Task: estimate the r2SCAN with independent particles and HSE06's gap result for rhombohedral TlZnScSe3 [R3m] (gap: HSE06, wavelength: 589, thickness: 500).
Answer: spread of the onset of absorption between polarisations 0.37 eV, absorption coefficient at 589 nm 0.00 per μm, limiting solar efficiency of a film 500 nm thick 10.1 % and electronic permittivity by independent particles 7.72

Q: What does r2SCAN with independent particles and HSE06's gap give for Ba3Si4Se [Pnma] (gap: HSE06, wavelength: 589, thickness: 500)?
A: The spread of the onset of absorption between polarisations is 0.22 eV, the absorption coefficient at 589 nm is 4.05 per μm, the limiting solar efficiency of a film 500 nm thick is 21.3 % and the electronic permittivity by independent particles is 8.75.

Q: What does r2SCAN with independent particles and HSE06's gap give for cubic Li2O [Fm-3m] (gap: HSE06, wavelength: 589, thickness: 500)?
A: The spread of the onset of absorption between polarisations is 0.00 eV, the absorption coefficient at 589 nm is 0.00 per μm, the limiting solar efficiency of a film 500 nm thick is 0.0 %, the electronic permittivity by independent particles is 2.60 and the Abbe number is 54.0.
As measured, it has an electronic permittivity of 2.68 (infrared reflectivity).